| crystal | symmetry | case | theory | remark | result | observed |
|---|---|---|---|---|---|---|
| Pt₂CuAl | P4/mmm, tetragonal | uniaxial [001] strain of +2.4% | EAM (force field) | doubtful: it relaxed to a cell whose proportions differ from the given one's by over 8% | cell volume per atom 14.1 Å3/atom | - |
| SnGeBi2Te5 | Cm | +3.6% uniaxial strain along [100] | PET-MAD-S 1.6 (machine-learned potential) | - | E_strained − E_unstrained 4.847 meV/atom; σ (uniaxial, tension positive) 0.902 GPa | - |
| NiCoO₂ | R3̄m, rhombohedral | biaxial ε∥ = +1.5%, (0001) plane | rigid-ion Morse (force field) | - | cell volume per atom 13.6 Å3/atom | - |
| Si₄CSn₃ | Pm, monoclinic | [100] axis strained by +2.4%, remaining dimensions unchanged | DFT (LDA) | - | density of states N(E) averaged over approximately EF ± 0.2 eV 0.229 states/eV per atom | - |
| Fe₃NiC | Pm3̄m, cubic | - | DFT-r2SCAN | - | electronic density of states at the Fermi level N(EF) 0.679 states/eV per atom; spin polarization near the Fermi level -60.80 %; largest on-site spin moment 2.592 μ_B | - |
| cubic PbTiO3 | Pm-3m | at 12 GPa | DFT-HSE06 | - | computed minimum direct band gap 2.645 eV | - |
| zinc manganese oxide | Imma, orthorhombic | biaxial ε∥ = +1%, (001) plane | PET-OMat-S (machine-learned potential) | - | cell volume per atom 11.4 Å3/atom | unstrained ZnMn2O4 (I41/amd): volume 10.80 Å³/atom (diffraction) |
| CsCu₃O₂ | P3̄m1, trigonal | - | PBE+U | - | lowest zone-centre optic mode frequency (negative when imaginary) 32.13 cm⁻¹ | - |